First-principles data

formula, symmetry, theory, remark, result, experiment
PrNi5, "P6/mmm, #191", revPBE+D3, 4f moments left out, μ_spin(Ni) 0.37 Bohr magnetons, -
O'3-NaNiO2, C2/m, HSEsol, -, μ_spin(Ni) 0.83 Bohr magnetons, "ordered moment = 1 μB (monoclinic Jahn-Teller distorted layered structure, powder, for Ni, neutron diffraction)"
TaNi3, P21/m, r²SCAN+D4, -, μ_spin(Ni) 0.00 Bohr magnetons, -
millerite (nickel(II) sulfide), -, LAK, -, μ_spin(Ni) 1.07 Bohr magnetons, "NiS (phase not stated): ordered moment = 1.7 μB (for Ni, antiferromagnetic phase, absolute moment)"
Ni2ZrAl, "Fm-3m, #225", vdW-DF-cx, -, μ_spin(Ni) 0.00 Bohr magnetons, -
Li3NiCoMnO6, C2, vdW-DF3-opt2, -, μ_spin(Ni) 1.41 Bohr magnetons; μ_spin(Mn) 2.40 Bohr magnetons, -
Heusler Ni2VGa, -, r²SCAN+rVV10, -, μ_spin(Ni) 0.00 Bohr magnetons; μ_spin(V) 0.00 Bohr magnetons, -
nickel orthovanadate, "Cmce, #64", PBE+U, -, μ_spin(Ni) 1.71 Bohr magnetons, "ordered moment = 2.28 μB (single crystal, for Ni, 0.1 K, single-crystal neutron diffraction)"
Nd3Ni13B2, "P6/mmm, #191", r²SCANh, 4f moments left out, μ_spin(Ni) 0.68 Bohr magnetons, -
Ni2P, P-62m, RPBE, -, μ_spin(Ni) 0.00 Bohr magnetons, -
NiSO4·H2O, C2/c, r²SCAN0, -, μ_spin(Ni) 1.77 Bohr magnetons, -
MgNi3C, Pm-3m, vdW-DF3-opt2, -, μ_spin(Ni) 0.00 Bohr magnetons, -
polydymite (trinickel tetrasulfide), -, r²SCANh, -, μ_spin(Ni) 1.27 Bohr magnetons, -
trirutile nickel tantalate, -, GGA-PBE, -, μ_spin(Ni) 1.55 Bohr magnetons, "ordered moment = 1.93 μB (tri-rutile, for Ni, 2 K, neutron powder diffraction)"
cubic nickel disulfide, -, vdW-DF3-opt2, -, μ_spin(Ni) 0.47 Bohr magnetons, ordered moment = 1.17 μB (for Ni)
L12 trinickel aluminide, -, PBE0, -, μ_spin(Ni) 0.57 Bohr magnetons, "ordered moment = 0.075 μB (cubic Cu3Au type (L1_2), for Ni, magnetisation)"
NiWO4, P2/c, HSE06+D3, D3 may have made this false, μ_spin(Ni) 1.71 Bohr magnetons, "ordered moment = 2.25 μB (single crystal, for Ni, single-crystal neutron diffraction)"
olivine-type lithium nickel phosphate, -, r²SCAN+D4, -, μ_spin(Ni) 1.67 Bohr magnetons, "ordered moment = 2.2 μB (olivine, for Ni)"
Ni3P, I-4, PBE0, -, μ_spin(Ni) 0.00 Bohr magnetons, -
Ba3NiTa2O9, P-3m1, PBE+D3, -, μ_spin(Ni) 1.59 Bohr magnetons, -
ilmenite-type nickel(II) titanate, -, HSEsol, -, μ_spin(Ni) 1.69 Bohr magnetons, "ordered moment = 2.25 μB (ilmenite, for Ni)"
La4310, "Cmce, #64", r²SCAN, -, μ_spin(Ni) 1.30 Bohr magnetons, -
nickel(II) sulfate, "Cmcm, #63", RPBE, -, μ_spin(Ni) 1.60 Bohr magnetons, "ordered moment = 2.1 μB (CrVO4 type, for Ni, neutron diffraction)"
NiCr2O4, Fd-3m, r²SCAN+rVV10, -, μ_spin(Ni) 1.57 Bohr magnetons; μ_spin(Cr) 2.36 Bohr magnetons, "NiCr2O4 (Fddd): ordered moment = 1.83 μB (for Ni, 2 K, neutron powder diffraction), ordered moment = 1.49 μB (for Cr, 2 K, neutron powder diffraction)"
bunsenite (nickel(II) oxide), -, revPBE, -, μ_spin(Ni) 1.40 Bohr magnetons, ordered moment = 1.9 μB (for Ni)
L21 Ni2TiGa, -, r²SCAN, -, μ_spin(Ni) 0.00 Bohr magnetons; μ_spin(Ti) 0.00 Bohr magnetons, -
nickel orthotellurate, "R3, #146", revPBE, -, μ_spin(Ni) 1.51 Bohr magnetons, "ordered moment = 1.93 μB (for Ni, taken as equal on the three Ni sites, at 1.5 K, by neutron diffraction, on a powder)"
CdCl2-type nickel(II) iodide, "R-3m, #166", optB86b-vdW, -, μ_spin(Ni) 1.19 Bohr magnetons, "ordered moment = 1.6 μB (for Ni, at 4.2 K)"
nickel orthoborate, "Pnnm, #58", revPBE+D3, D3 may have made this false, μ_spin(Ni) 1.56 Bohr magnetons, -
CaCu5-type lanthanum pentanickel, -, vdW-DF-cx, -, μ_spin(Ni) 0.34 Bohr magnetons, -
BaNiF4, Cmc21, HSE06+D3, -, μ_spin(Ni) 1.74 Bohr magnetons, "ordered moment = 1.96 μB (orthorhombic, for Ni, 4.2 K)"
columbite nickel niobate, -, vdW-DF2, -, μ_spin(Ni) 1.56 Bohr magnetons, -